First-principles data

| compound | space group | case | measured | theory | remark | result |
|---|---|---|---|---|---|---|
| CoFeB | No. 69 | -0.8% biaxial strain in the (100) plane | - | MACE-MPA-0 (machine-learned potential) | - | E(ε) − E(0) 1.704 meV atom⁻¹; avg. in-plane stress (+ = tension) -3.907 GPa |
| MoNbN2 | No. 44 | +1.5% biaxial strain in the (001) plane | - | DFT-r2SCAN | - | density of electronic states g(E) within roughly 0.2 eV on either side of the Fermi level 0.363 states/eV per atom; E(ε) − E(0) 10.87 meV atom⁻¹; avg. in-plane stress (+ = tension) 10.90 GPa |
| PtFe2Mn | No. 156 | on the lattice of MnFe2Co | - | SCAN | doubtful | density of electronic states g(E) within roughly 0.2 eV on either side of the Fermi level 0.930 states/eV per atom; average Fermi velocity 3.595 10⁵ m/s |
| ZnCaCd2Mg2Se6 | No. 8 | - | - | DFT (LDA) | - | electron effective mass 0.14 m0 |
| Heusler Ni2MnSn | Fm-3m | - | volume = 13.91 Å³/atom (diffraction) | DFT-PBEsol | - | V/N 13.2 Å3/atom |
| InTlN2 | No. 8 | +1.5% shear strain between [001] and [010] | - | PET-OMAD-S (machine-learned potential) | - | E(ε) − E(0) 0.475 meV atom⁻¹; shear stress component 0.620 GPa |
| Li2MnTa3O8 | R3m | +3% uniaxial strain along [0001] | - | DFT-PBE | - | density of electronic states g(E) within roughly 0.4 eV on either side of the Fermi level 0.279 states/eV per atom; spin polarization P close to the Fermi level 7.52 %; max. atomic spin moment ms 3.961 μB; E(ε) − E(0) 3.753 meV atom⁻¹; σ (uniaxial, tension positive) 3.331 GPa |
| indium monosulfide (InS) | No. 12 | - | InS (orthorhombic, Pnnm): electron mass = 0.4 m_e | PBE+D3(BJ) | - | electron effective mass 0.28 m0 |
| 2H-SiGe | - | - | - | DFT-PBE | - | energy relative to the Cm phase 22.09 meV atom⁻¹ |
| LiLaSb2O7 | I-4m2 | - | - | DFT (LDA) | doubtful: the gap is so narrow that the bands may be inverted | electron effective mass 0.24 m0 |
| NdAuPb | P63mc | - | - | DFT-PBE | - | density of electronic states g(E) within roughly 0.2 eV on either side of the Fermi level 1.999 states/eV per atom; spin polarization P close to the Fermi level 74.57 %; max. atomic spin moment ms 3.502 μB |
| Zn2CdSeTe2 | No. 8 | - | - | MACE-MPA-0 (machine-learned potential) | - | minimum optical phonon frequency ω_min at the Γ point (imaginary modes negative) 45.15 1/cm |
| Zr2Ti3N5 | C2/m | at 1.5 GPa | - | DFT-r2SCAN | - | V/N 10.6 Å3/atom |
| MnFe2Ni9 | P-3m1 | - | - | DFT-PBEsol | - | minimum optical phonon frequency ω_min at the Γ point (imaginary modes negative) 132.9 1/cm |
| AlInSb2 | No. 160 | - | - | DFT-PBEsol | - | theoretical density 5.019 g/cm3; average nearest-neighbor distance 2.706 angstrom; a-axis lattice constant 4.484 angstrom; lattice parameter c 21.97 angstrom; avg. NN distance at the In site (4 neighbors) 2.792 angstrom |
| ScLaTe3 | No. 156 | on the lattice of LaAlTe3 | - | GW (G₀W₀@PBE) | - | computed minimum direct band gap 2.012 eV |
| orthorhombic calcium chloride | No. 58 | - | band gap = 10.5 eV (single crystal, XPS and quantum yield) | HSE06@PBE | - | computed electronic band gap 7.24 eV |
| CuAgO | No. 63 | - | - | DFT-PBEsol | - | electron effective mass 5.09 m0 |
| PtTiS2Se2 | No. 156 | on the lattice of SnPtS2Se2 | - | DFT-PBE | doubtful | density of electronic states g(E) within roughly 0.2 eV on either side of the Fermi level 0.331 states/eV per atom |
| HfNb3N4 | C2/c | - | - | r²SCAN+rVV10 | doubtful: it includes the strain energy of another functional's geometry | ΔE vs. Imm2 order -8.206 meV atom⁻¹ |
| rock-salt copper(II) oxide | - | - | - | LAK | - | computed electronic band gap 0.00 eV |
| Al6PAs5 | No. 156 | - | - | DFT (LDA) | without LO-TO splitting | highest Γ-point phonon frequency 441 1/cm |
| MgCaGe | No. 216 | -1% biaxial strain in the (111) plane | - | SevenNet-0 (machine-learned potential) | - | E(ε) − E(0) 1.115 meV atom⁻¹; avg. in-plane stress (+ = tension) -0.689 GPa |
| CuPt-ordered Ga2PAs | No. 160 | +1% uniaxial strain along [11-20] | - | DFT-PBE | - | minimum optical phonon frequency ω_min at the Γ point (imaginary modes negative) 68.89 1/cm |
| HfSnSiO6 | No. 3 | at 1.5 GPa | - | HSE06@PBE | - | computed electronic band gap 5.31 eV |
| CdPd2Pt | No. 12 | - | - | DFT-PBEsol | - | V/N 15.6 Å3/atom |
| In2ScYN4 | No. 69 | +3% uniaxial strain along [010], other dimensions held | - | DFT-PBE | - | average nearest-neighbor distance 2.338 angstrom; smallest first-neighbour distance of nitrogen 2.325 angstrom; longest N–neighbour distance in the first coordination sphere 2.589 angstrom |
| Si5C4Sn | No. 160 | at 4.5 GPa | - | rev-vdW-DF2 | - | V/N 12.9 Å3/atom |
| Sc2YN3 | No. 11 | - | - | SCAN | doubtful | electron effective mass 0.23 m0 |
| α-germanium monosulfide | - | at 2 GPa | GeS (Pnma) at ambient pressure: band gap = 1.59 eV (single crystal, room-temperature absorption) | DFT-PBE | - | computed electronic band gap 0.61 eV |
| Al2CuAg | No. 99 | +3% uniaxial strain along [100] | - | EAM (force field) | - | E(ε) − E(0) 3.376 meV atom⁻¹; σ (uniaxial, tension positive) 2.074 GPa |
| 3R-WS2 | R3m | -2.4% biaxial strain in the (0001) plane | - | vdW-DF-C09 | - | electron effective mass 0.45 m0 |